Task: estimate the PET-OMAD-S (machine-learned potential) result for ordered NiP₀.₅As₀.₅ in P6̄m2 (biaxially strained by +2% in the (0001) plane).
Answer: atomic volume 13.3 Å3/atom

As measured, Mn (I-43m) has a volume of 12.20 Å³/atom (diffraction).
Q: What does MEAM (force field) give for Mn in Im3̄m (remark: not the ground state)?
A: The atomic volume is 12.5 Å3/atom.

Task: estimate the PBE result for ordered Ge₀.₂₅Si₀.₇₅O₂ in Cmmm (biaxially strained by +1.5% in the (010) plane).
Answer: atomic volume 8.7 Å3/atom

When BP (F-43m) is measured, the volume is 11.68 Å³/atom (diffraction).
Q: What does rev-vdW-DF2 give for BP in P6₃/mmc?
A: The atomic volume is 16.0 Å3/atom.

Task: estimate the LDA result for Ba₂LaSbO₆ in R3̄ (biaxially strained by -2% in the (0001) plane).
Answer: atomic volume 15.3 Å3/atom

In experiments on Sc3InN (Pm-3m), the volume is 17.60 Å³/atom (diffraction).
Q: What does WC give for antiperovskite Sc3InN in Pm-3m?
A: The atomic volume is 17.2 Å3/atom.

Experimentally, unstrained CuCl (P63mc) has a volume of 21.25 Å³/atom (diffraction).
Task: estimate the PBEsol result for wurtzite CuCl in P6₃mc (biaxially strained by +3% in the (0001) plane).
Answer: atomic volume 19.1 Å3/atom

Q: What does PBEsol give for PtNiGe₂ in P2₁/c (uniaxial strain ε = -2.4% along [001])?
A: The atomic volume is 14.6 Å3/atom.

Task: estimate the PBEsol result for PbSnSeTe in R3m (at p = 3 GPa).
Answer: atomic volume 28.1 Å3/atom

Q: What does LDA give for ZrSiGe₂ in P3m1?
A: The atomic volume is 24.1 Å3/atom.

Task: estimate the PET-OMat-S (machine-learned potential) result for MgNiFe₄O₈ in R3m (at p = 6 GPa).
Answer: atomic volume 10.7 Å3/atom

Q: What does PBE+D3(BJ) give for ordered WS₁.₅Te₀.₅ in Pmc2₁?
A: The atomic volume is 19.2 Å3/atom.

Q: What does PET-MAD-S 1.6 (machine-learned potential) give for B₂NP in R3m (biaxially strained by +2% in the (0001) plane)?
A: The atomic volume is 9.1 Å3/atom.

Q: What does PET-OMat-S (machine-learned potential) give for Sn3Si4C5Ge2 in Cm (at 4.5 GPa)?
A: The atomic volume is 15.0 Å3/atom.

Q: What does PET-OMAD-S (machine-learned potential) give for Ag₃Li₃Sn₂ in Pmm2?
A: The atomic volume is 17.3 Å3/atom.

Task: estimate the PBE result for ordered Al₀.₂₅Sc₀.₅In₀.₂₅N in I4/mmm.
Answer: atomic volume 11.3 Å3/atom

Q: What does PBE give for Pb₂CuCdO₄ in P4/mmm (at p = 1.5 GPa)?
A: The atomic volume is 16.8 Å3/atom.

Task: estimate the PET-MAD-S 1.6 (machine-learned potential) result for TiTa in Cmmm (remark: doubtful: it relaxed to a cell whose proportions differ from the given one's by over 8%).
Answer: atomic volume 17.6 Å3/atom

Q: What does PBE give for Y3Ni8B6 in Fmmm?
A: The atomic volume is 11.2 Å3/atom.

Task: estimate the SevenNet-l3i5 (machine-learned potential) result for ordered InSb₀.₅As₀.₅ in P4̄m2.
Answer: atomic volume 33.0 Å3/atom

In the lab, LiAlO2 (P41212) shows a volume of 10.52 Å³/atom (diffraction).
Task: estimate the r2SCAN result for alpha-LiAlO₂.
Answer: atomic volume 8.0 Å3/atom

Task: estimate the SevenNet-l3i5 (machine-learned potential) result for CuAu-ordered GaAs₀.₅P₀.₅ in P4̄m2 (biaxially strained by +2% in the (001) plane).
Answer: atomic volume 22.5 Å3/atom

Q: What does PET-OMAD-S (machine-learned potential) give for Rb₂VNbO₆ in Fm3̄m?
A: The atomic volume is 12.1 Å3/atom.

Task: estimate the PBEsol result for InAl₂P₃ in P3m1.
Answer: atomic volume 22.0 Å3/atom

Q: What does PBE+D3(BJ) give for BiSbTe₂ in P3m1?
A: The atomic volume is 32.3 Å3/atom.

Q: What does PET-OMat-S (machine-learned potential) give for VMo3P4 in Pmm2?
A: The atomic volume is 14.2 Å3/atom.

Experiment gives unstrained MoN (P63mc) a volume of 10.01 Å³/atom (diffraction).
Q: What does PET-OMat-S (machine-learned potential) give for NiAs-type MoN in P6₃/mmc (biaxially strained by -0.8% in the (101̄0) plane)?
A: The atomic volume is 10.0 Å3/atom.

Task: estimate the PET-MAD-S 1.6 (machine-learned potential) result for BAl₃N₄ in P4̄3m.
Answer: atomic volume 9.2 Å3/atom

As measured, YAl2Si2 (P-3m1) has a volume of 20.06 Å³/atom (diffraction).
Task: estimate the PBEsol result for YAl2Si2 in P-3m1.
Answer: atomic volume 19.6 Å3/atom

Task: estimate the PBEsol result for YSc₂Ga₂N₅ in R3̄m.
Answer: atomic volume 11.1 Å3/atom

Task: estimate the PBE result for ordered Hf₀.₆Zr₀.₄N in R3̄m.
Answer: atomic volume 11.9 Å3/atom

Q: What does MACE-MPA-0 (machine-learned potential) give for MoAg in Cmmm (biaxially strained by +0.8% in the (001) plane)?
A: The atomic volume is 16.7 Å3/atom.